Calculated properties

As measured, B6O (R-3m) has a bulk modulus of 223 GPa (ceramic, 298 K, with <1% boron, extrapolated to zero porosity). At the r2SCAN, Reuss's bound at 300 K level, α-boron suboxide shows a Reuss bulk modulus KR at room temperature (r2SCAN) of 224.9 GPa. According to r2SCAN, Reuss's bound at 300 K, intermetallic TiVRe2 (Fm-3m) has a Reuss bulk modulus KR at room temperature (r2SCAN) of 266 GPa. According to r2SCAN, Reuss's bound at 300 K, BeNa24Te7F12 (P3m1) has a Reuss bulk modulus KR at room temperature (r2SCAN) of 29.9 GPa. According to r2SCAN+rVV10, Reuss's bound at 300 K, LaK2ClF4 (P4/mmm) has a Reuss bulk modulus KR at room temperature (r2SCAN) of 34 GPa. At the r2SCAN, Reuss's bound at 300 K level, intermetallic TiW3 (Fm-3m) shows a Reuss bulk modulus KR at room temperature (r2SCAN) of 256 GPa. At the r2SCAN, Reuss's bound at 300 K level, HoPd2In (Fm-3m) shows a Reuss bulk modulus KR at room temperature (r2SCAN) of 110.5 GPa. According to r2SCAN, Reuss's bound at 300 K, BaSiF6 (R-3m) has a Reuss bulk modulus KR at room temperature (r2SCAN) of 55 GPa. At the r2SCAN, Reuss's bound at 300 K level, samarium niobate (C2/c) shows a Reuss bulk modulus KR at room temperature (r2SCAN) of 118.4 GPa. According to r2SCAN, Reuss's bound at 300 K, the aluminum vanadium oxide Al3VO7 (R3m) has a Reuss bulk modulus KR at room temperature (r2SCAN) of 165 GPa. According to r2SCAN, Reuss's bound at 300 K, BaSn(BO3)2 (R-3) has a Reuss bulk modulus KR at room temperature (r2SCAN) of 96 GPa. At the r2SCAN, Reuss's bound at 300 K level, AcB2C2 (P4/mbm) shows a Reuss bulk modulus KR at room temperature (r2SCAN) of 145 GPa. According to r2SCAN, Reuss's bound at 300 K, Ti2AlB2 (P-6m2) has a Reuss bulk modulus KR at room temperature (r2SCAN) of 158 GPa. At the r2SCAN, Reuss's bound at 300 K level, the thallium lead antimonide Tl2PbSb (P4/nmm) shows a Reuss bulk modulus KR at room temperature (r2SCAN) of 28 GPa. According to r2SCAN, Reuss's bound at 300 K, the neptunium sulfide NpS2 (Fm-3m) has a Reuss bulk modulus KR at room temperature (r2SCAN) of 90 GPa. When YPO4 (I41/amd) is measured, the bulk modulus is 149 GPa (zircon, 300 K, synchrotron powder XRD). According to r2SCAN, Reuss's bound at 300 K, zircon-type yttrium phosphate has a Reuss bulk modulus KR at room temperature (r2SCAN) of 138.4 GPa. According to r2SCAN, Reuss's bound at 300 K, Zr5Ge3B (P63/mcm) has a Reuss bulk modulus KR at room temperature (r2SCAN) of 131.2 GPa.